Computed values

Formula	Symmetry	Method	Remark	Highest zone-center phonon frequency [cm⁻¹]	observed
RuNb3C2N2	P3m1	MACE-MPA-0 (machine-learned potential)	without LO-TO splitting	518	-
MnGeF4	C2/c	PBEsol	without LO-TO splitting	403	-
Pd2Ge3	P63/mmc	PET-OMat-S (machine-learned potential)	without LO-TO splitting	192	-
Mg2Si2SbPAs2	P1	SevenNet-0 (machine-learned potential)	without LO-TO splitting	422	-
MnFeCoNi5	Amm2	PBEsol	without LO-TO splitting	296	-
Fe5Zn4Si	P4/mmm	PET-OMat-S (machine-learned potential)	without LO-TO splitting	318	-
Ga3S4	C2/m	PBEsol	without LO-TO splitting	317	-
CO2	P42/mnm	r²SCAN+D3(BJ)	without LO-TO splitting	2371	CO2 (alpha-CO2 (cubic), Pa-3): highest zone-centre phonon 2344 cm⁻¹ (film, 65 K, infrared transmission spectroscopy)
SnHg3S4	P-43m	PBEsol	without LO-TO splitting	261	-
Fe3As	Pm-3m	MACE-MPA-0 (machine-learned potential)	without LO-TO splitting	205	-
Hf2VB6	P6/mmm	PBEsol	without LO-TO splitting	920	-
Ti2Fe7	Fmmm	r2SCAN	doubtful; without LO-TO splitting	430	-